DFT results

- YScInN3(11-20) (P3m1, #156), 8.4 Å thick film: DFT (r2SCAN) ionization potential (IP) 3.60 eV
- CdZn2O3(1 0 0) (C2, #5), 10.2 Å thick film: DFT (PBE) ionization potential (IP) 5.63 eV
- ordered Ge0.5Si0.5O2(0 0 1) (P-42_1m, #113), 16.7 Å thick film: DFT (PBEsol) ionization potential (IP) 6.37 eV
- GeSi2(0 1 0) (Imm2, #44), H-passivated thin film, t = 11.8 Å: PBE+rVV10L ionization potential (IP) 4.59 eV
- CSi2N4(0 1 0) (P2_1/m, #11), 5.5 Å thick film: DFT (PBE) ionization potential (IP) 6.00 eV
- rock-salt yttrium mononitride(0 0 1), 12.1 Å thick film: HSE06@PBE ionization potential (IP) 3.93 eV
- GaAlSb2 (R3m), (11-20) surface, 6.6 Å film: DFT (r2SCAN) ionization potential (IP) 4.97 eV
- δ-gallium(II) selenide, two-dimensional (2D) nanosheet, 3-layer-thick film: r2SCAN+D3(BJ) ionization potential (IP) 5.56 eV [expt.: GaSe (phase not stated): ionisation energy = 5.4 eV]
- orthorhombic tridymite (silicon dioxide) (C222_1, #20), (1 1 0)-oriented surface, 8.8 Å thick film: HSE06@PBE ionization potential (IP) 8.48 eV [expt.: SiO2 (amorphous): ionisation energy = 9.4 eV]
- ordered Sc0.5Ga0.5N(10-10) (R-3m, #166), 3.6 Å thick film: DFT (LDA) ionization potential (IP) 4.79 eV
- Pb2TeS (R-3m), (11-20) surface, 8.9 Å film: DFT (r2SCAN) ionization potential (IP) 4.96 eV
- α-GeSe (Pnma), sheet, 2 layers: HSE06@PBE ionization potential (IP) 4.80 eV [expt.: GeSe (orthorhombic layered, Pnma): ionisation energy = 5.48 eV (XPS)]